Computed values

silicon (Si), As interstitial (Asᵢ), charge 0, spin 1/2, about Cs symmetry, nucleus: Si with 4 Si at 2.31 to 2.38 Å, 2.83 Å from the atom with the most spin, mean of 2 alike by r2SCAN on HSE06 geometries (remark: the isotropic part lacks core polarization) -> isotropic ²⁹Si hyperfine coupling a -26.4 MHz, axial ²⁹Si hyperfine coupling b (A∥ = a + 2b) -1.39 MHz
gaseous TaI3, at 10 Pa with 100 Pa N₂ as the bath gas by unimolecular rate theory on ωB97M(2)//PBE0-D3(BJ) (remark: the same calculation in ωB97M-V missed its lab check on main-group rates; a ground state's spin is unsure) -> log10 of an upper bound on the total one-step unimolecular decomposition rate in s⁻¹ (100 °C) -30.4, log10 of an upper bound on the total one-step unimolecular decomposition rate in s⁻¹ (200 °C) -21.4, log10 of an upper bound on the total one-step unimolecular decomposition rate in s⁻¹ (300 °C) -15.6, log10 of an upper bound on the total one-step unimolecular decomposition rate in s⁻¹ (400 °C) -11.6
α-cristobalite SiO2(101) with 4.9 single silanols per nm², band of the bend of OH bonded to Si (mixed with the umbrella of CH3 bonded to Si; the highest in wavenumber of 3 such; one mode per cell) at the reacting site after the step O-H* + SiMe2(NMe2)2 → O-SiMe2(NMe2)* + HNMe2, 1.6 nm² cell by r2SCAN+rVV10 (remark: the product may have lower forms) -> share of the named motion in the band 49 %
lead hafnate (PbHfO₃) in R3c by GGA-PBEsol (remark: this method missed its lab check) -> computed band gap 2.90 eV [expt.: PbHfO3 (perovskite, Pbam): band gap = 3.4 eV (optical measurement)]
adsorbed AlCl₃ on a bare monoclinic WO₃ (001) surface, 0.92 intact molecules per nm² by r2SCAN+rVV10 -> shortest bond from adsorbate Cl to surface W 2.87 Å, shortest bond from adsorbate Al to surface O 1.78 Å, largest change in Al-Cl bond length on adsorption 0.125 Å
lithium niobate (LiNbO₃) in R3c, crystallizing in a LiNbO₃-type lattice by RPBE -> lattice constant a 5.250 Å, lattice constant c 14.182 Å [expt.: a = 5.148, c = 13.863 Å (hexagonal axes)]
reaction Rh(Me-amd)* → Rh(CH3NC(CH3)NCH2)* + H* on Rh(111), Me-amd: N,N'-dimethylacetamidinate by harmonic transition-state theory on optB88-vdW//rev-vdW-DF2 (remark: the same calculation in rev-vdW-DF2 missed its lab check on barriers) -> log10 of the forward rate constant in s⁻¹ (200 °C) 6.7, log10 of the forward rate constant in s⁻¹ (300 °C) 7.7, log10 of the forward rate constant in s⁻¹ (400 °C) 8.4, log10 of the backward rate constant in s⁻¹ (300 °C, per site at unit coverages) 5.5
one Cu atom on free-standing monolayer 1T-PtSe2 with one Se vacancy in the upper face by HSE06+rVV10 on r2SCAN+rVV10 geometries (remark: the same calculation in r2SCAN+rVV10 missed its lab check) -> binding energy (at its deepest site, against the free atom, positive if bound) 3.33 eV, energy relative to an adatom on the pristine sheet (at its deepest site) -1.62 eV
β-ZrF₄(100) + 1 ZrF₄ unit, reaction Zr* + 4 F* + 2 H(Me2amd)(g) → ZrF2(Me2amd)2(g) + 2 HF(g) (Me2amd = N,N'-dimethylacetamidinate) at the added Zr atom (originally bonded to 6 F), 1.54 nm² surface cell by r2SCAN+rVV10 (remark: this method missed its lab check on which materials etch) -> overall reaction energy per atom removed 2.86 eV
gas-phase dissociative ionization e⁻ + RuCpEt(CO)2 → RuEt(CO)2 + Cp⁺ + 2 e⁻ by PBE0-D3(BJ)//ωB97X-D3(BJ) (remark: not checked against measurements) -> thermochemical threshold energy at 0 K 11.89 eV
corundum (aluminum oxide), vacancy–Mg defect pair (V_O–Mg_Al), charge -1, atom: O with 3 Al at 1.81 to 1.92 Å and 1 Mg at 1.96 Å, 2.0 Å from the defect by r2SCAN ΔSCF (remark: such values missed their lab check) -> core-level O 1s binding-energy shift (relative to the perfect crystal) -0.94 eV, initial-state part of the O 1s shift (relative to the perfect crystal) -0.99 eV, final-state (screening) part of the O 1s shift (relative to the perfect crystal) 0.05 eV
aluminum arsenide (AlAs), Cd replacing Al (Cd_Al), using elemental reference phases for the atomic chemical potentials by r2SCAN with HSE06 band edges (remark: not checked against measurements) -> formation energy with Fermi level in mid gap 1.33 eV, most stable charge with Fermi level in mid gap -1 e
gaseous AlMe(OEt), name: ethoxo(methyl)aluminium by ωB97X-D3(BJ) -> Al-C distance (center to ligand) 1.964 Å, Al-O distance 1.699 Å, C-Al-O angle 115 degrees
gaseous RhF(CO)3⁻, doublet, anion of: tricarbonylfluororhodium by ωB97X-D3(BJ) -> Rh-F distance 2.082 Å, shortest Rh-C distance (center to ligand) 1.840 Å, longest Rh-C distance (center to ligand) 1.932 Å, smallest C-Rh-C angle 93 degrees, largest C-Rh-C angle 150 degrees, smallest C-Rh-F angle 92 degrees
zinc-blende GeSi in F-43m, Au on Ge's site, ordered model, charge -1, no free-carrier scattering, 1e20 defects/cm³ by HSE06 (partly with r2SCAN force constants) + T-matrix and Boltzmann transport (remark: the same calculation in r2SCAN missed its lab check on dopants that give free carriers; rough, as its electronic state depends on the k-points; the real, disordered material conducts heat much less well; the force constants are rough) -> lattice thermal conductivity at 200 K 37.2 W/(m K), lattice thermal conductivity at 400 K 24.2 W/(m K), lattice thermal conductivity at 600 K 19.2 W/(m K)
reaction Ru(dmpd)2(g) + 9 H2(g) → Ru(s) + 4 C2H4(g) + 6 CH4(g), dmpd: 2,4-dimethylpentadienyl by RPBE//rev-vdW-DF2 (remark: this method missed its lab check, putting depositions too far uphill) -> electronic reaction energy -6.53 eV, reaction free energy with each gas at 1 bar (200 °C) -6.61 eV, reaction free energy with each gas at 1 bar (300 °C) -6.85 eV, reaction free energy with each gas at 1 bar (400 °C) -7.05 eV
the gas-phase dissociative electron attachment e⁻ + YCl3(NHMe2) → YCl2(NHMe2)⁻ + Cl by ωB97M-V//ωB97X-D3(BJ) (remark: not checked against measurements) -> thermochemical threshold energy at 0 K 5.04 eV
Ge dangling bond with two Ge and one O back bonds near the Ge(001)/Al₂O₃ interface, 0.2 Å from the bottom Al₂O₃/Ge(001) interface (interface 2), on the Ge side by HSE (remark: one site in one model) -> net spin moment (charge state 0) 1 μB, length of the Ge atom's shortest bond, to O (charge state 0) 1.815 Å, intrinsic atomic orbital (IAO) charge of the Ge atom (charge state 0) 0.64 e, largest Hirshfeld spin of one atom, on Ge (charge state 0) 0.41 μB
Mg single atom on pristine 1H-phase MoSe₂ monolayer, free-standing by rev-vdW-DF2 on r2SCAN+rVV10 geometries (remark: the same calculation in r2SCAN+rVV10 missed its lab check; the saddle is unconfirmed) -> energy relative to the free atom (at the transition state for passing through) 3.28 eV
perovskite BaTiO3 with 1 Al for Ti and 1 Ta for Ti in 8 formula units, lowest arrangement found, stress-free, space group Cm, pseudocubic axes a ≤ b ≤ c by DFT-LDA (remark: not checked against measurements; includes local shifts around the defects) -> mean polar displacement of Ti along a 0.065 Å, mean polar displacement of Ti along b 0.045 Å, mean polar displacement of Ti along c 0.045 Å
O-site vacancy in amorphous quaternary In–Ga–Zn–O, In:Ga:Zn = 2:1:1, 171-atom supercell, sample 5 by DD-PBE0 + transition-state theory with r2SCAN prefactors (remark: a learned potential made the glass; not checked against measurements) -> log10 of the defect's diffusivity in cm²/s (charge +2, at 100 °C) -21.7, log10 of the defect's diffusivity in cm²/s (charge +2, at 200 °C) -17.4, log10 of the defect's diffusivity in cm²/s (charge +2, at 300 °C) -14.6, log10 of the defect's diffusivity in cm²/s (charge +2, at 400 °C) -12.7
In/Lu co-substituted wurtzite AlN with cation-site fractions of 4.17% In and 4.17% Lu, zero external stress, random alloy modelled by one Al₄₄In₂Lu₂N₄₈ SQS, no domain walls by r²SCAN (remark: not checked against measurements) -> elastic constant C11 375 GPa, elastic constant C12 137 GPa, elastic constant C13 110 GPa, elastic constant C33 351 GPa, elastic constant C44 113 GPa
alpha-molybdenum ditelluride, H replacing Te (H_Te) by r2SCAN+rVV10 with HSE06 band edges (remark: this method missed its lab check on levels) -> zero phonon line (electron capture at charge +1) 0.73 eV, relaxation energy (electron capture at charge +1) 0.14 eV, mean phonon energy (electron capture at charge +1) 16 meV, lower bound on the Huang Rhys factor (electron capture at charge +1) 8.6, classical barrier to nonradiative capture (electron capture at charge +1) 0.63 eV, emission width at 300 K (electron capture at charge +1) 0.20 eV
gas-phase reaction of Ni(dmap)2 with atomic hydrogen to give Ni(CH₃N(CH₃)CHCH(CH₃)O)(dmap) and H₂, dmap: 1-dimethylamino-2-propoxide by ωB97X-V (remark: spin-contaminated) -> Hirshfeld charge on the Ni in the first product 0.25 e